Calculated properties

HSE06 hybrid DFT run on thorium(IV) nitride (Th3N4) (space group R-3m) finished: calculated minimum vertical gap between the valence and conduction bands = 2.83 eV
MACE-MPA-0 (a learned potential that was trained on PBE), at its own relaxed structure and not DFT's run on FeSi-type OsSi (space group P213) finished: E_form = -0.38 eV atom⁻¹; vs measured: formation enthalpy = -65.2 kJ/mol (298 K)
HSEsol run on PbBi2S4 (space group Pnma) finished: atomic volume = 24.4 Å^3/atom; vs measured: volume = 25.19 Å³/atom (diffraction)
GGA-PBEsol run on CeNaP2Se6 (space group P21/c) finished: length of lattice vector a = 12.044 Å, b = 7.657 Å, lattice constant c = 11.557 Å, lattice parameter β = 111.79 degrees
rev-vdW-DF2 run on Ti4AlN3 (space group P63/mmc) finished: isotropic shear modulus = 156 GPa, polycrystalline Young's modulus E = 373 GPa, ν (polycrystalline) = 0.197, elastic stiffness constant C11 = 417 GPa, elastic stiffness constant C12 = 105 GPa, elastic stiffness constant C13 = 107 GPa; vs measured: shear modulus = 127 GPa, Young's modulus = 310 GPa (polycrystal, less than 1 vol% TiN), Poisson's ratio = 0.22 (polycrystal, 295 K, ultrasonic pulse-echo)
BLYP run on B1 sodium chloride finished: E_form = -1.93 eV atom⁻¹; vs measured: formation enthalpy = -411.2 kJ/mol (298 K, Kubaschewski thermochemical tables)
r2SCAN0 run on beta-Mo2Bi2O9 finished: ε_inf = 4.40
B3LYP run on YNaTe4O10 (space group P42/nbc) finished: atomic volume = 17.8 Å^3/atom; vs measured: volume = 16.82 Å³/atom (298 K, diffraction)
vdW-DF3-opt2 run on L12 Al3Li finished: bulk modulus B0 = 64 GPa
vdW-DF-cx run on orthorhombic antimony selenide finished: E_form = -0.25 eV atom⁻¹; vs measured: formation enthalpy = -127.6 kJ/mol, or -0.2645 eV/atom (orthorhombic, 298 K)
B3LYP run on Mn2BaP2 (space group I4/mmm) finished: isotropic shear modulus = 26.0 GPa, polycrystalline Young's modulus E = 66.1 GPa, ν (polycrystalline) = 0.271, elastic stiffness constant C11 = 116 GPa, elastic stiffness constant C12 = 9.5 GPa, elastic stiffness constant C13 = 24.6 GPa
PET-OMATPES (a learned potential that was trained on r2SCAN), at its own relaxed structure and not DFT's run on rubidium carbonate (Rb2CO3) (space group P21/c) finished: E_form = -1.89 eV atom⁻¹; vs measured: formation enthalpy = -1136 kJ/mol (298 K)
LAK run on rubidium tetrachlorocuprate (Rb2CuCl4) (space group Cmce) finished: atomic volume = 28.6 Å^3/atom; vs measured: volume = 28.70 Å³/atom (diffraction)
PBE0 run on MgBa3Sb2O9 (space group P63/mmc) finished: calculated band gap Eg = 5.68 eV
r2SCAN meta-GGA run on LiBaF3 (space group Pm-3m), on the r2SCAN+D4 structure (remark: of the electrons alone, at long wavelengths) finished: optical index n = 1.58, Δn = 0.000; vs measured: refractive index = 1.544 (powder, at 589 nm, grain immersion)
revPBE run on KAg2PS4 (space group I-42m) finished: length of lattice vector a = 6.680 Å, lattice constant c = 8.834 Å; vs measured: a = 6.647, c = 8.169 Å (diffraction)
revTPSS run on cubic indium phosphide (space group F-43m) finished: bulk modulus B0 = 63 GPa; vs measured: bulk modulus = 71 GPa (cubic)
r2SCAN+rVV10 run on cubic BaZrO3 (space group Pm-3m) finished: cohesive energy E_coh = 7.02 eV atom⁻¹
GGA-PBEsol run on Co2Na7O6 (space group C2/c) finished: length of lattice vector a = 14.738 Å, b = 5.714 Å, lattice constant c = 10.445 Å, lattice parameter β = 105.29 degrees
DD-r2SCANH with spin-orbit coupling run on AsSeI (space group P21/c), at the r2SCAN+rVV10 geometry finished: calculated minimum vertical gap between the valence and conduction bands = 2.17 eV
revPBE run on AuBe5-type ZrNi5 (space group F-43m) finished: length of lattice vector a = 6.746 Å; vs measured: a = 6.72 Å
r2SCANh run on CZTSe (Cu2ZnSnSe4) (space group I-42m) finished: calculated band gap Eg = 0.56 eV; vs measured: Cu2ZnSnSe4 (kesterite, I-4): band gap = 1.05 eV (300 K, direct)
OFR2 run on 1T-vanadium diselenide (remark: in its own antiferromagnetic order) finished: magnetization M = 0.00 μB/atom
HSE06+D3 run on β-potassium chromate (remark: the highest polar mode's) finished: zone-center TO phonon frequency = 1012 cm⁻¹